According to PBE0@PBE, Ge2SiN4 in Cc (-3% biaxial strain in the (010) plane) has a calculated smallest valence-to-conduction band gap at the same k-point of 5.012 eV.
At the GGA-PBEsol level, O6 Pb2 Sn1 Ti1 in P4/mmm (at 10 GPa) shows a calculated smallest valence-to-conduction band gap at the same k-point of 1.759 eV.
According to HSE06@PBE, ordered Hf$_{0.5}$Zr$_{0.5}$S$_{1.5}$Se$_{0.5}$ in P3m1 (+1% uniaxial strain along [0001]) has a calculated smallest valence-to-conduction band gap at the same k-point of 2.284 eV.
According to PBE0@PBE, Ge1 N4 Si2 in P2$_1$/m (+1% biaxial strain in the (100) plane) has a calculated smallest valence-to-conduction band gap at the same k-point of 5.735 eV.
According to rev-vdW-DF2, Ag1 Bi1 Cl1 N1 in R3m (at 0.5 GPa) has a calculated smallest valence-to-conduction band gap at the same k-point of 1.344 eV.
At the GW (G0W0@PBEsol) level, WMoO4 in P-6m2 (+1% uniaxial strain along [1-100]) shows a calculated smallest valence-to-conduction band gap at the same k-point of 1.999 eV.
At the GGA-PBEsol level, ordered Ge$_{0.25}$Sn$_{0.75}$O$_2$ in R3m shows a calculated smallest valence-to-conduction band gap at the same k-point of 1.600 eV.
According to WC, As2 Ba2 O5 in P2$_1$/c has a calculated smallest valence-to-conduction band gap at the same k-point of 3.059 eV.
According to HSE06@PBE, ordered Sn$_{0.0625}$Ge$_{0.3125}$Si$_{0.625}$ in P1 (-2.4% uniaxial strain along [010]) has a calculated smallest valence-to-conduction band gap at the same k-point of 0.877 eV.
According to GGA-PBE, Hg1 Pb1 S2 in P$\bar{4}$m2 has a calculated smallest valence-to-conduction band gap at the same k-point of 1.013 eV.
According to GGA-PBE, an isolated sheet of Ga1 Sb1 Se1 Te2 has a calculated smallest valence-to-conduction band gap at the same k-point of 0.985 eV.
At the GW (G0W0@PBE) level, clausthalite (lead(II) selenide) (-3% uniaxial strain along [111]) shows a calculated smallest valence-to-conduction band gap at the same k-point of 0.547 eV. In the lab, unstrained PbSe (rocksalt, Fm-3m) shows a smallest direct gap of 0.29 eV (300 K).
According to PBE+D3(BJ)+SOC, 2H-tin(IV) sulfide in P$\bar{3}$m1 has a calculated smallest valence-to-conduction band gap at the same k-point of 1.704 eV. Experiment gives SnS2 (P-3m1) a smallest direct gap of 2.88 eV (CdI2 type, single crystal, forbidden direct transitions, optical absorption).
According to GW (G0W0@PBEsol), hawleyite (cadmium(II) sulfide) (+4.5% shear strain between [001] and [110]) has a calculated smallest valence-to-conduction band gap at the same k-point of 1.771 eV. In experiments on unstrained CdS (sphalerite, F-43m), the band gap is 2.42 eV (298 K).
At the GGA-PBE level, N8 Si5 Ti1 in I$\bar{4}$ shows a calculated smallest valence-to-conduction band gap at the same k-point of 2.786 eV.
According to HSE06@PBE, S1 Se1 Zr1 in P3m1 has a calculated smallest valence-to-conduction band gap at the same k-point of 1.678 eV.
According to GGA-PBE, Br1 Cl1 I4 Rb2 Sn1 in I4mm has a calculated smallest valence-to-conduction band gap at the same k-point of 0.416 eV.
At the LDA+U level, Cd4 Mg2 S5 Te1 in P3m1 (remark: doubtful: the gap is so narrow that the bands may be crossed or inverted) shows a calculated smallest valence-to-conduction band gap at the same k-point of 0.092 eV.
At the GGA-PBE level, ordered In$_{0.5}$Ga$_{1.5}$O$_3$ in Cm shows a calculated smallest valence-to-conduction band gap at the same k-point of 1.911 eV. When In0.5Ga1.5O3 (alloy, monoclinic beta-Ga2O3 type (dominant), C2/m) is measured, the band gap is 4.55 eV (film).
According to PBE0, CuPt-type In$_{0.5}$Ga$_{0.5}$P has a calculated smallest valence-to-conduction band gap at the same k-point of 2.205 eV. When In0.5Ga0.5P (R3m) is measured, the band gap is 1.85 eV (CuPt-ordered, 298 K, ordered alloy, smallest gap observed).
At the PBE0@PBE level, tetragonal CsAuCl$_3$ perovskite shows a calculated smallest valence-to-conduction band gap at the same k-point of 1.999 eV.
At the HSE06@PBE level, wurtzite zinc(II) selenide in P6$_3$mc (-0.75% biaxial strain in the (0001) plane) shows a calculated smallest valence-to-conduction band gap at the same k-point of 2.418 eV. Measurements on unstrained ZnSe (wurtzite, P63mc) find a band gap of 2.8 eV.
According to GGA-PBE, Na1 Nb1 Se2 in P6$_3$/mmc has a calculated smallest valence-to-conduction band gap at the same k-point of 1.167 eV.
According to HSE06@PBE, an isolated sheet of tungsten telluride (WTe$_2$) (+3% biaxial strain in its plane) has a calculated smallest valence-to-conduction band gap at the same k-point of 1.267 eV.